DFT results

In the lab, LiF (Fm-3m) at ambient pressure shows a band gap of 13.7 eV (single crystal, optical absorption). At the GLLB-SC level, rocksalt lithium fluoride (at p = 3 GPa) shows a calculated lowest direct band-gap energy E_dir of 15.41 eV. At the HSE06@PBE level, CdZn₂SSe₂ [I4̄m2, no. 119] shows a calculated lowest direct band-gap energy E_dir of 2.079 eV. According to PBE0, Sc2AlN3 [P-3m1] has a calculated lowest direct band-gap energy E_dir of 3.758 eV. Experimentally, MgTe (zincblende, F-43m) has a band gap of 3.4 eV (direct, low temperature). At the GW (G0W0@PBE) level, magnesium telluride [Fm3̄m, no. 225] shows a calculated lowest direct band-gap energy E_dir of 3.183 eV. As measured, unstrained C (diamond, Fd-3m) has a smallest direct gap of 7.02 eV (single crystal, 295 K, type IIb, optical). At the DFT-PBEsol level, diamond (carbon) (+0.8% strain applied along the [001] axis) shows a calculated lowest direct band-gap energy E_dir of 5.465 eV. According to HSE06@PBE, AlBN2 [R3m] (-0.8% biaxial strain in the (0001) plane) has a calculated lowest direct band-gap energy E_dir of 5.329 eV. At the DFT-PBEsol level, ordered Mg₀.₅Cd₀.₅S [P4̄m2, no. 115] shows a calculated lowest direct band-gap energy E_dir of 2.026 eV. Experimentally, unstrained SiC (3C, F-43m) has a smallest direct gap of 6.0 eV (298 K). At the GW (G0W0@PBE) level, wurtzite silicon carbide (biaxially strained by +3% in the (0001) plane) shows a calculated lowest direct band-gap energy E_dir of 4.552 eV. According to PBE0, ordered Si₀.₅Sn₀.₅ [P6̄m2, no. 187] (biaxially strained by -2.4% in the (0001) plane) has a calculated lowest direct band-gap energy E_dir of 1.777 eV. At the DFT-PBEsol level, MgCaO2 [R-3m] shows a calculated lowest direct band-gap energy E_dir of 4.332 eV. According to GFN1-xTB (tight binding), zincblende Si₀.₅Ge₀.₅ (biaxially strained by -2.4% in the (001) plane) (remark: doubtful: the gap is so narrow that the bands may be crossed or inverted) has a calculated lowest direct band-gap energy E_dir of 1.809 eV. According to DFT (LDA), ordered AlP₀.₅Sb₀.₅ [P4̄m2, no. 115] has a calculated lowest direct band-gap energy E_dir of 0.594 eV. At the hybrid DFT (HSE06) level, Ga3AlP4 [P3m1] shows a calculated lowest direct band-gap energy E_dir of 2.382 eV. At the LAK level, CaMg₂As₂ [P3̄m1, no. 164] (at p = 3 GPa) shows a calculated lowest direct band-gap energy E_dir of 3.010 eV. At the PW91 level, GaAl₂AsSb₂ [I4̄m2, no. 119] shows a calculated lowest direct band-gap energy E_dir of 0.364 eV. In the lab, unstrained SnO2 (P42/mnm) shows a band gap of 3.6 eV (300 K, optical). At the DFT-PBEsol level, rutile stannic oxide [P4₂/mnm, no. 136] (-1% strain applied along the [001] axis) shows a calculated lowest direct band-gap energy E_dir of 0.946 eV. In experiments on unstrained AlAs (zincblende, F-43m), the smallest direct gap is 3.0 eV. According to hybrid DFT (HSE06), zincblende aluminum arsenide [F4̄3m, no. 216] ((001)-plane biaxial strain: -2.25%, cell clamped out of plane) has a calculated lowest direct band-gap energy E_dir of 3.277 eV. When CaS (NaCl structure, Fm-3m) at ambient pressure is measured, the smallest direct gap is 5.34 eV (2 K, at X). At the GW (G0W0@LDA) level, rock-salt CaS [Fm-3m] (at 4 GPa) shows a calculated lowest direct band-gap energy E_dir of 4.855 eV. According to DFT (LDA), brucite (MgH₂O₂) (uniaxially strained by +1% along [112̄0], zero transverse strain) has a calculated lowest direct band-gap energy E_dir of 4.278 eV. As measured, LiCl (rock-salt, Fm-3m) at ambient pressure has a band gap of 9.5 eV (approximate). At the HSE03 level, rocksalt lithium chloride [Fm3̄m, no. 225] (at p = 4 GPa) shows a calculated lowest direct band-gap energy E_dir of 8.300 eV. Measurements on unstrained LiBaF3 (Pm-3m) find a band gap of 9.8 eV. According to HSE06@PBE, lithium barium fluoride [Pm3̄m, no. 221] (+1% strain applied along the [001] axis) has a calculated lowest direct band-gap energy E_dir of 8.814 eV. In experiments on unstrained NaInO2 (R-3m), the band gap is 3.9 eV (powder). According to DFT-PBEsol, sodium indate [R3̄m, no. 166] (+1% strain applied along the [0001] axis) has a calculated lowest direct band-gap energy E_dir of 2.030 eV. At the DFT (r2SCAN) level, tetragonal lithium indium oxide shows a calculated lowest direct band-gap energy E_dir of 3.208 eV. At the DFT-PBE level, antifluorite K2PtCl6 [Fm-3m] shows a calculated lowest direct band-gap energy E_dir of 1.726 eV.